Calculations on Bi1 Br4 Cl2 In1 Rb2 (P1, #1) with DFT-PBEsol yield a volume of 37.1 Å³/atom.
With Stillinger-Weber (force field), we obtain for zinc-blende ZnSe (F$\bar{4}$3m, #216) (at 0.5 GPa) a volume of 22.6 Å³/atom. Experiment gives ZnSe (F-43m) at ambient pressure a volume of 22.76 Å³/atom (diffraction).